Computed values

Formula; Symmetry; System; observed; Theory; Remark; Result
Sc3Ga2Al3N8; P3m1; -; -; DFT (PBE); -; effective mass of electrons 0.30 m0
Ti; Fm-3m; -; "Ti (P63/mmc): shear modulus = 44 GPa, Young's modulus = 107 GPa (>99% pure); Ti (hcp, P63/mmc): Poisson's ratio = 0.321"; EAM (force field); -; "GH 34.02 GPa; Hill-averaged Young's modulus 91.52 GPa; elastic constant C11 119.9 GPa; elastic constant C12 87.81 GPa; elastic constant C44 55.98 GPa; Poisson's ratio from the Hill-averaged bulk and shear moduli 0.345"
TiF3; -; atomically thin sheet, +1% biaxial strain in its plane; -; r2SCAN meta-GGA; -; "mean nearest-neighbor separation 1.994 Å; distance between the outermost atomic planes 2.019 Å; smallest first-neighbour distance of fluorine 1.994 Å; d_max from F to its first coordination shell 1.994 Å"
NaLiNb2O6; R3; -; -; r2SCAN meta-GGA; doubtful: it includes the strain energy of another functional's geometry; heat of formation -2.77 eV atom⁻¹